Calculated properties

Within r2SCAN, TiNb2TaC4 [P2/m] (+1.2% uniaxial strain along [010]) is found to have a volume of 11.0 Å³ per atom. Within PBE, monoclinic RuIr₂Co [C2/m] is found to have a density of states within about 0.2 eV of the Fermi level of 1.158 states/eV per atom, a mean Fermi velocity of 4.160 10⁵ m/s, a spin polarisation near the Fermi level of -8.75 % and a largest spin moment on one atom of 1.272 μB. rhombohedral ordered In₀.₅Ga₀.₂₅Al₀.₂₅P [R3m] was studied in B3LYP, where its theoretical band gap equals 2.03 eV. Experiment gives In0.5Ga0.25Al0.25P (alloy, F-43m) a band gap of 2.25 eV (disordered alloy, at direct-indirect crossover composition). tetragonal InBP₂ [P4̄m2] ((001) biaxial strain, ε = +1.5%) was studied in r2SCAN+D4 (remark: doubtful: the gap is so narrow that the bands may be crossed or inverted), where its theoretical smallest direct gap equals 0.042 eV. Within optB88-vdW, tetragonal PbCdPF [P4/nmm] is found to have a theoretical band gap of 0.66 eV. Within PBE, La3AlC [Pm-3m] is found to have a density of states within about 0.2 eV of the Fermi level of 0.789 states/eV per atom, a shear modulus (Hill average) of 34.91 GPa, a Young's modulus (Hill average) of 86.76 GPa, an elastic constant C11 of 105.4 GPa, an elastic constant C12 of 31.64 GPa and an elastic constant C44 of 33.66 GPa. Within PBE, Ruddlesden-Popper Sr₂HfO₄ is found to have a lattice constant a of 4.115 Å, a lattice constant c of 12.83 Å, a density of 6.388 g/cm³, a mean distance to the nearest neighbour of 2.173 Å, a shortest distance from Sr to its first shell of neighbours of 2.417 Å and a longest distance from Sr to its first shell of neighbours of 2.417 Å. Within PBEsol, rhombohedral ordered Ga₀.₄Al₀.₆As₀.₆Sb₀.₄ [R3m] is found to have a volume of 25.2 Å³ per atom. Within rev-vdW-DF2, rhombohedral Bi₂O₂Te (bismuth oxytelluride) [R3m] is found to have a theoretical band gap of 0.20 eV. rocksalt lithium chloride [Fm3̄m] was studied in r2SCAN, where its volume equals 16.5 Å³ per atom. Experimentally, it has a volume of 17.00 Å³/atom (diffraction). Within AM05, orthorhombic VNbO₄ [Cmmm] (remark: doubtful: it includes the strain energy of another functional's geometry) is found to have an energy relative to the Cm structure of 8.28 meV/atom. tetragonal Sr₂PbTiO₆ [P4mm] was studied in GW (G0W0@PBE), where its theoretical smallest direct gap equals 1.980 eV.